DFT results

Q: What does HSE06+D3(BJ) give for C2 Cu1 N2 Se2 (space group P-1)?
A: The highest spin moment of any atom is 0.594 Bohr magnetons.

Task: estimate the r2SCAN result for Bi1 Fe2 O8 Sb1 (space group Immm) (+1.6% uniaxial strain parallel to [100]).
Answer: highest spin moment of any atom 4.053 Bohr magnetons, ΔE vs. the undeformed cell 2.578 meV/atom and axial stress under uniaxial loading (tensile positive) 4.442 GPa

Measurements on Fe1 Rb1 Se2 (C2/c) find an ordered moment of 2.66 μB (for Fe, moment perpendicular to chain).
Task: estimate the LDA result for Fe1 Rb1 Se2 (space group C2/c).
Answer: highest spin moment of any atom 2.990 Bohr magnetons

Task: estimate the PBEsol+SOC result for MnWPt10 (space group C2/m) (remark: not the ground state).
Answer: highest spin moment of any atom 3.781 Bohr magnetons and magnitude of the largest atomic orbital magnetic moment 0.038 Bohr magnetons

Q: What does HSE06 give for F6 Fe1 Sc1 (space group R-3) (remark: doubtful)?
A: The highest spin moment of any atom is 4.300 Bohr magnetons.

Q: What does r2SCAN give for Ca1 Mn1 Sn1 (space group P4/nmm)?
A: The highest spin moment of any atom is 4.251 Bohr magnetons.

Q: What does mBJ give for Mg1 Mn3 S1 Se1 Te2 (space group Pm) (lattice parameters set to MgCd3SeSTe2 values)?
A: The highest spin moment of any atom is 4.345 Bohr magnetons.

Task: estimate the HSE06 result for Cr2 Fe1 O6 Sn1 (space group R3).
Answer: highest spin moment of any atom 3.713 Bohr magnetons

Experimentally, MnS (α, Fm-3m) has an ordered moment of 5 μB (for Mn, 4.2 K).
Task: estimate the r2SCAN+SOC result for MnS (manganese sulfide) (space group I-4m2).
Answer: highest spin moment of any atom 4.326 Bohr magnetons and magnitude of the largest atomic orbital magnetic moment 0.001 Bohr magnetons

Experimentally, MnGa2Se4 (I-4) has an ordered moment of 4.8 μB (for Mn, neutron powder diffraction at 4.2 and 3 K).
Task: estimate the PBEsol+SOC result for MnGa2Se4 (manganese gallium selenide) (space group I-42m).
Answer: highest spin moment of any atom 4.099 Bohr magnetons and magnitude of the largest atomic orbital magnetic moment 0.015 Bohr magnetons

Q: What does LDA give for Br6 Cs2 Mn1 Sr1 (space group Fm-3m)?
A: The highest spin moment of any atom is 4.427 Bohr magnetons.

Q: What does PBEsol+SOC give for Fe1 Ga1 (space group Pm-3m)?
A: The highest spin moment of any atom is 0.817 Bohr magnetons and the magnitude of the largest atomic orbital magnetic moment is 0.047 Bohr magnetons.

Measurements on unstrained MnS2 (Pa-3) find an ordered moment of 5 μB (for Mn, 4.2 K).
Task: estimate the N12 result for MnS2 (manganese disulfide) (space group R-3m) ((0001) biaxial strain, ε∥ = +3.6%, ε⊥ = 0).
Answer: highest spin moment of any atom 2.891 Bohr magnetons

Task: estimate the PBEsol+U result for Au2 Cr1 In1 O4 (space group C2/m) (remark: not the ground state).
Answer: highest spin moment of any atom 2.973 Bohr magnetons

Q: What does PBEsol give for Cr1 F6 Pb1 (space group R-3) (remark: doubtful)?
A: The highest spin moment of any atom is 1.717 Bohr magnetons.

Measurements on TiNiO3 (R-3) find an ordered moment of 2.2 μB (trigonal, for Ni, 4.2 K).
Task: estimate the HSE06 result for ilmenite TiNiO3 (space group R-3) (remark: not the ground state).
Answer: highest spin moment of any atom 1.740 Bohr magnetons